Cu3SbTe2S2 (Cmm2, orthorhombic) by SevenNet-0 (machine-learned potential) (remark: doubtful: it relaxed to a cell whose proportions differ from the given one's by over 8%) → highest zone-center phonon frequency of the computed cell 261.3 cm⁻¹, mixing energy relative to Cu3SbS4 and Cu3SbTe4 in the P-43m structure 11.55 meV atom⁻¹
Ni2Si3 (P63/mmc) by DFT (PBEsol) → formation enthalpy -0.49 eV per atom
Ni4MgSb (C2/m, monoclinic) by DFT-LDA → calculated E_gap 0.00 eV
In3Al2P2As3 (Imm2) by DFT (PBEsol) → calculated min. direct gap 0.668 eV
AlB3N4 (P-43m, cubic), uniaxial strain ∥ [111]: +3% by HSE06 hybrid DFT → calculated E_gap 4.93 eV
InGa2Al2As5 (I-4m2, tetragonal) by r²SCAN+D3(BJ)-ATM+SOC → formation enthalpy -0.48 eV per atom
wurtzite-kesterite Cu2ZnSiS4, under biaxial strain of +1.5% in the (001) plane by DFT (PBEsol) → atomic volume 17.9 Å³/atom [expt.: unstrained Cu2ZnSiS4 (Pmn21): volume = 18.26 Å³/atom (296 K, diffraction)]
NbMoRh2Al4 (P-4m2, tetragonal) by HSE12s → calculated E_gap 0.00 eV
Ga4Si3GeTe4 (Cm, monoclinic) by HSE06 hybrid DFT (remark: doubtful: it includes the strain energy of another functional's geometry) → mixing energy relative to GaGeTe and GaSiTe in the R-3m structure 0.877 meV atom⁻¹
KHCl2 (I4/mcm, tetragonal) by DFT (PBEsol) → atomic volume 23.1 Å³/atom
CrCo2Al (Fm-3m, cubic) by HSE06 hybrid DFT → calculated E_gap 0.00 eV [expt.: band gap = 0 eV (L2_1, metallic, no gap)]
HgCd2STe2 (C2, monoclinic) by DFT-LDA → modulus of rigidity (Hill average) 19.95 GPa, Young's modulus E in the Hill approximation 51.87 GPa, Hill-averaged Poisson ratio 0.300, speed of sound (longitudinal, polycrystalline) 3.062 km/s, transverse sound velocity v_t of the polycrystalline aggregate 1.637 km/s, Debye characteristic temperature from elastic data 182.6 K
Ga2AlN2As (P3m1, trigonal) by SOGGA → bulk elastic modulus 115 GPa
AgRb2GaF6 (P-3m1, trigonal) by r2SCAN meta-GGA → electron effective mass 0.63 mₑ
CsCl-type NiMn, uniaxial strain ∥ [110]: -0.8% by HSEsol (remark: without LO-TO splitting) → maximum zone-center phonon frequency (no LO-TO splitting) 271 cm⁻¹
NaGaSiO4 (I-4, tetragonal) by r2SCAN meta-GGA (remark: doubtful) → hole effective mass m_h* harmonically averaged over directions 2.989 mₑ